DFT results

We ran rMS-RPBEl on GaCdAgTe$_{3}$ (Cm, #8) (remark: doubtful: it includes the strain energy of another functional's geometry) and found that its E$_{form}$ is -0.32 eV/atom. When CdAl4Sb2As2Se (Pm) is calculated with MACE-MPA-0 (machine-learned potential), the E$_{form}$ is -0.36 eV/atom. When LiYPo2 (R-3m) is calculated with HSE06, the E$_{form}$ is -1.28 eV/atom. When CoAlIr$_{4}$Pt$_{6}$ (Amm2, #38) is calculated with r2SCAN (remark: not the ground state), the E$_{form}$ is -0.12 eV/atom. As measured, AlTa2 (P42/mnm) has a formation enthalpy of -0.118 eV/atom (298 K, Knudsen effusion mass spectrometry). When AlTa$_{2}$ (I4/mcm, #140) is calculated with r2SCAN+SOC, the E$_{form}$ is -0.21 eV/atom. We ran r2SCAN on an ultrathin sheet of SnTiZr$_{2}$Te$_{8}$ (P2/m, #10) (1L) (remark: doubtful: it includes the strain energy of another functional's geometry) and found that its E$_{form}$ is -0.72 eV/atom. In experiments on MgMoO4 (C2/m), the formation enthalpy is -1400 kJ/mol (298 K, Kubaschewski's thermochemical tables). We ran WC on wolframite-type MgMoO4 (P2/c) (remark: doubtful: it includes the strain energy of another functional's geometry) and found that its E$_{form}$ is -2.47 eV/atom. We ran PBEsol on Bi$_{2}$GaHf$_{6}$ (P$\bar{6}$2m, #189) and found that its E$_{form}$ is -0.32 eV/atom.